First-principles data

VZrSe4 in C2/m by r²SCAN+rVV10 -> net magnetic moment μ 0.2 μ_B/atom
ZrV4S5Se5 in P3m1 by rVV10 -> net magnetic moment μ 0.3 μ_B/atom
GaNiFeMn in Imm2 by SCAN+rVV10 -> net magnetic moment μ 1.0 μ_B/atom; vs observed: GaNiFeMn (F-43m): saturation moment per atom = 0.8625 μB (5 K, SQUID magnetometry)
CuCo3 in P4/mmm by r²SCAN+SOC -> net magnetic moment μ 1.4 μ_B/atom